DFT results

cubic Zn4TeSe3 in P-43m, cubic by Stillinger-Weber (force field) → shear modulus (Hill average) 32.85 GPa, Young's modulus (Hill average) 85.57 GPa, highest zone-centre vibration of the computed cell 323.4 cm⁻¹, energy of mixing from ZnTe and ZnSe in the F-43m structure 17.43 meV/atom
rhombohedral HfMoFe2Sb2 in R3m, rhombohedral by RPBE+U → electron effective mass 0.43 electron masses
MnCo3 in Pm-3m by SCAN → density of states within about 0.4 eV of the Fermi level 0.856 states/eV per atom, spin polarisation near the Fermi level -15.63 %, largest spin moment on one atom 3.009 μB; vs lab value: Co0.75Mn0.25 (alloy, Fm-3m): ordered moment 0.6 μB (for Co, average moment)
hexagonal Re2C(10-10) surface in P63/mmc, hexagonal, d_slab = 7.4 Å by GGA-PBEsol → density of states within about 0.2 eV of the Fermi level 0.594 states/eV per atom
GaAl2InO6 in Cm by GGA-PBE (remark: doubtful) → hole mass (harmonic mean over directions) 4.666 m_e
orthorhombic TaVP2(100) surface in Imm2, orthorhombic, d_slab = 8.1 Å by GGA-PBE → density of states within about 0.2 eV of the Fermi level 0.847 states/eV per atom
orthorhombic MgNiF4(100) surface in Cmmm, orthorhombic, d_slab = 6.6 Å by GGA-PBEsol (remark: doubtful: it includes the strain energy of another functional's geometry) → surface energy 0.67 J/m²
GaNbO4 in I-4m2, (100) surface, 7.6 Å film by GGA-PBE (remark: doubtful: it includes the strain energy of another functional's geometry) → surface energy 0.50 J/m²